Calculated properties

[DFT (PBEsol)] PbHgSe2 (I-42d, no. 122): calculated smallest direct gap = 1.290 eV
[HSE06 hybrid DFT] Ir2Ga5 (C2/c), -3% uniaxial strain along [010]: density of states within about 0.4 eV of the Fermi level = 0.135 states/eV per atom, energy relative to the unstrained cell = 9.370 meV/atom, uniaxial stress, positive in tension = -6.250 GPa
[r2SCAN meta-GGA] Ba4Ta2O9 (P63/m, no. 176), +1.2% uniaxial strain along [1-100]: volume = 17.8 Å³ per atom [experiment: unstrained Ba4Ta2O9 (P63/m): volume = 17.83 Å³/atom (diffraction)]
[r2SCAN+D3(BJ)] C2H8N4O3 (P21/c, no. 14), at 0.5 GPa: longest distance from H to its first shell of neighbours = 1.031 Å, change in volume = -2.331 %